Crystal	Symmetry	Case	Functional	Remark	Result	expt.
TaNb4C5	C2/m	-	optB88-vdW	-	volume 11.4 Å³ per atom	-
Ge3Si7	Cm	-	Tersoff (force field)	without LO-TO splitting	highest zone-center phonon 524 cm⁻¹	Ge3Si7 (alloy, Fd-3m): highest zone-centre phonon = 499 cm⁻¹ (film, Raman)
AlBNAs	P-6m2	-	PBE+D3(BJ)	-	volume 14.9 Å³ per atom	-
NbN	Fm-3m	-	DFT-PBEsol	-	longitudinal speed of sound in a polycrystal 7.828 km/s; transverse speed of sound in a polycrystal 4.023 km/s; elastic Debye temperature 612.7 K	Debye temperature = 363 K (calorimetric, heat capacity); NbN (hexagonal epsilon-NbN, P63/mmc): longitudinal speed of sound = 8.77 km/s (ceramic, 300 K, ultrasonic interferometry), transverse speed of sound = 4.91 km/s (ceramic, 300 K, ultrasonic interferometry)
CdZnO2	P3m1	-	PET-OMat-S+D3(BJ) (machine-learned potential)	-	volume 14.3 Å³ per atom	-
Cd2HgZnS4	P3m1	+0.8% biaxial strain in the (0001) plane	PET-OMAD-S (machine-learned potential)	-	volume 23.7 Å³ per atom	-
ReMoO6	P4/nmm	-	PET-MAD-S 1.6 (machine-learned potential)	-	highest zone-centre vibration of the computed cell 993.3 cm⁻¹; energy relative to the P4212 order -13.55 meV/atom	-
NaAg2AsS4	I-42m	-	DFT (LDA)	-	formation energy -0.37 eV per atom	-
LaYH6O6	P-6	-	MACE-MPA-0 (machine-learned potential)	-	volume 9.7 Å³ per atom	-
CsICl2	R-3m	+4.5% shear, axes [0001] and [1-100]	DFT-r2SCAN	-	energy relative to the unstrained cell 1.458 meV/atom; shear stress 0.286 GPa	-
B1 ZrC	-	-	DFT-PBEsol	-	density 6.738 g/cm³; mean distance to the nearest neighbour 2.334 Å; lattice constant a 4.669 Å; mean distance from the Zr site to its 6 nearest neighbours 2.334 Å	density = 6.7 g/cm³ (ceramic, bulk density), a = 4.698 Å (cubic)
RbScHf2O6	Amm2	-	DFT-r2SCAN	-	volume 13.8 Å³ per atom	-
La4LuSc3O12	P-1	+2% uniaxial strain parallel to [001]	DFT-r2SCAN	-	volume 13.8 Å³ per atom	-
TaZrS3Te	P3m1	under an applied pressure of 0.5 GPa	r2SCAN+rVV10	-	calculated band gap 0.00 eV	-
CaMnSe3	I4/m	+0.75% biaxial strain parallel to (110)	SevenNet-l3i5 (machine-learned potential)	not the ground state; doubtful: it relaxed to a cell whose proportions differ from the given one's by over 8%	energy relative to the unstrained cell 0.782 meV/atom; mean in-plane stress, positive in tension 0.728 GPa	-
LiCaAlF6	P-31m	-	vdW-DF2	doubtful: it includes the strain energy of another functional's geometry	energy relative to the P-31c order 327.6 meV/atom	-
MoWS4	P21/c	under an applied pressure of 5 GPa	DFT-r2SCAN	-	density of states within about 0.4 eV of the Fermi level 0.261 states/eV per atom; spin polarisation near the Fermi level 2.78 %; largest spin moment on one atom 2.059 μB	-
Pb2TiSnO6	Pmm2	+1% biaxial strain in the (100) plane	DFT-PBEsol	-	longest distance from Ti to its first shell of neighbours 2.015 Å; strain normal to the (100) plane -0.719 %	-
Zn3CSe	Pmmm	-	MACE-MPA-0 (machine-learned potential)	-	formation energy 0.29 eV per atom	-
Mg2Zn5O7	Cm	+1.2% biaxial strain parallel to (001)	DFT-PBEsol	-	volume 12.0 Å³ per atom	-
Mg7ZnO8	P2/m	-	DFT (LDA)	-	calculated band gap 3.34 eV	-
Ca2CoAg	P4/mmm	-	DFT-PBEsol	-	volume 21.4 Å³ per atom	-
rutile TiO2	P42/mnm	-1% uniaxial strain along [100]	PET-OMat-S (machine-learned potential)	-	energy relative to the unstrained cell 0.498 meV/atom; uniaxial stress, positive in tension -1.475 GPa	-
TaNb3	Fm-3m	-	DFT-PBE	-	volume 18.1 Å³ per atom	-
Na2BiSbO6	R3	+0.5% biaxial strain parallel to (0001)	PBE+D3	-	calculated band gap 1.69 eV	-
Sn2Ge2STe3	Cm	+1% biaxial strain parallel to (010)	PBEsol0	-	calculated smallest direct gap 1.406 eV	-
ScAgBr4	P2/m	-0.8% uniaxial strain parallel to [001]	vdW-DF-C09	-	calculated smallest direct gap 1.296 eV	-
Na2CaZrO4	P1	-	DFT-PBE	doubtful: it includes the strain energy of another functional's geometry	energy relative to the C2/m order 7.581 meV/atom	-
W2PtNi	Pmmm	-	DFT-PBEsol	-	density of states within about 0.2 eV of the Fermi level 0.798 states/eV per atom; mean Fermi velocity 3.557 10⁵ m/s	-
SiGe	P-6m2	(10-10) in-plane biaxial strain of +2.4%, no out-of-plane cell relaxation	DFT-PBE	-	lowest optical phonon at the zone centre (negative if imaginary) 54.51 cm⁻¹	-
TiGeO4	Cmmm	-	DFT-r2SCAN	-	formation energy -2.60 eV per atom	-
VS	Fm-3m	-	DFT-PBEsol	not the ground state	largest spin moment on one atom 1.447 μB	-